We ran HSE06 on the yttrium osmium hydride YOsH6 (space group R-3m) (remark: doubtful: it includes the strain energy of another functional's geometry) and found that its energy of formation is -0.25 eV/atom. When ordered InP0.4As0.6 (space group I-4m2) is calculated with MACE-MPA-0 (machine-learned potential), the lowest optical phonon at the zone centre (negative if imaginary) is 46.19 cm⁻¹. We ran HSE06 on CuGa3P2Se2 (space group P-4m2) and found that its calculated band gap is 1.59 eV. When the calcium lanthanum indium nitride CaLa2InN (space group P4/mmm) (on the lattice of SrLa2InN) is calculated with r²SCAN, the density of states within about 0.2 eV of the Fermi level is 0.365 states/eV per atom, the resistivity times mean free path, ρλ (mean over directions) is 47.43 10⁻¹⁶ Ω m², the resistivity times mean free path, ρλ (in the basal plane) is 47.03 10⁻¹⁶ Ω m² and the resistivity times mean free path, ρλ (along c) is 48.24 10⁻¹⁶ Ω m². When the cobalt nickel telluride CoNiTe4 (space group P21/c) is calculated with vdW-DF-cx, the calculated band gap is 0.00 eV. We ran r²SCAN on tetragonal BaO4W (started as C2/c) (remark: without LO-TO splitting) and found that its top optical phonon is 934 cm-1. When it is measured, the highest zone-centre phonon is 926 cm⁻¹ (scheelite, single crystal, 300 K, Raman scattering). When the magnesium indium oxide MgIn3O (space group Pm-3m) is calculated with WC, the density of states within about 0.4 eV of the Fermi level is 0.468 states/eV per atom. We ran PBEsol+DMFT on the Ta-Fe-Ir compound TaFeIr2 (space group I-4m2) (on the lattice of CrFeIr2) and found that its largest lasting moment of a d shell in the paramagnet is 0.830 μB, its largest instantaneous moment of a d shell is 1.987 μB and its mass enhancement of the quasiparticles is 1.615. We ran SevenNet-l3i5 (machine-learned potential) on the strontium iridium gallium nitride Sr2IrGaN (space group P4/mmm) and found that its volume is 23.2 Å³/atom. When the Li-Cu-In compound LiCu6In (space group P-6m2) is calculated with PET-OMAD-S (machine-learned potential), the shear modulus (Hill average) is 41.01 GPa, the Young's modulus (Hill average) is 109.6 GPa, the elastic constant C11 is 167.9 GPa, the elastic constant C12 is 93.85 GPa, the elastic constant C13 is 71.52 GPa and the elastic constant C33 is 196.9 GPa. When the chromium molybdenum vanadium nitride Cr2MoVN4 (space group P3m1) is calculated with HSEsol+SOC, the density of states within about 0.2 eV of the Fermi level is 0.318 states/eV per atom. We ran PBEsol on Cl2La2SSe (space group Pmn21) and found that its calculated band gap is 1.31 eV. We ran vdW-DF3-opt1 on the silver hafnium chloride Ag2HfCl6 (space group R-3) and found that its hole mass (harmonic mean over directions) is 1.941 m_e. When ordered W0.25Mo0.75N (space group Pmm2) is calculated with r²SCAN, the phonon-limited resistivity at 300 K is 43.1 μΩ cm. When Sn4S5Se3 (space group Pm) is calculated with OFR2 (remark: doubtful), the mean electron mass is 0.40 m_e. We ran SevenNet-0 (machine-learned potential) on the hafnium lead oxide Hf3PbO8 (space group Immm) (-1% biaxial strain in the (001) plane) and found that its volume is 12.9 Å³/atom. When CdHg2Zn2S5 (space group Imm2) is calculated with PET-OMAD-S (machine-learned potential), the energy of formation is -0.52 eV/atom. We ran HSE06 on the Ta-Nb-Au compound TaNb2Au6 (space group R-3m) (at 4 GPa) and found that its calculated band gap is 0.00 eV. When BNaO2 (space group Cc) is calculated with r²SCAN, the volume is 12.9 Å³/atom. Experimentally, BNaO2 (R-3c) has a volume of 11.08 Å³/atom (diffraction). When Ga2AlP2Sb (space group P3m1) is calculated with r²SCAN, the volume is 23.0 Å³/atom. We ran HSE06 on antiperovskite HNa3Se and found that its calculated band gap is 3.82 eV. We ran r²SCAN on GeSi5 (space group I-4m2) (-2.4% uniaxial strain along [001]) and found that its volume is 20.3 Å³/atom. When the zinc tin fluoride ZnSnF6 (space group R-3) is calculated with PET-OMat-S (machine-learned potential), the volume is 14.6 Å³/atom. Experimentally, ZnSnF6 (R-3) has a volume of 13.55 Å³/atom (diffraction). We ran EAM (force field) on D022 Al3Ta (-0.5% biaxial strain in the (100) plane) (remark: without LO-TO splitting) and found that its top optical phonon is 274 cm-1. When Li2SSnTe2 (space group P3m1) is calculated with HSE06, the bulk modulus is 30 GPa. We ran PBEsol on InGa2PBi2 (space group P3m1) (remark: without LO-TO splitting) and found that its top optical phonon is 317 cm-1. When Mo3Ru4Al (space group Cmmm) is calculated with LAK, the density of states within about 0.2 eV of the Fermi level is 0.565 states/eV per atom. When BaN2Si (space group I-42d) is calculated with SOGGA11, the lowest optical phonon at the zone centre (negative if imaginary) is 86.98 cm⁻¹, the mean electronic relative permittivity is 5.955, the long-wavelength refractive index (mean over directions) is 2.440 and the birefringence (extraordinary less ordinary index) is -0.102. We ran LDA on Ba2CaO5Si (space group P-42m) (remark: doubtful: it includes the strain energy of another functional's geometry) and found that its energy of mixing from Ba3SiO5 and Ca3SiO5 in the P-43m structure is 57.71 meV/atom. When Ca2Rh2Zn (space group Immm) is calculated with r²SCAN+SOC, the volume is 20.0 Å³/atom. When the terbium ruthenium boride TbRu2B2 (space group I4/mmm) is calculated with LDA, the density of states within about 0.2 eV of the Fermi level is 6.616 states/eV per atom and the largest spin moment on one atom is 0.000 μB. We ran r²SCAN on Br2HK (space group P63/mmc) and found that its volume is 36.4 Å³/atom.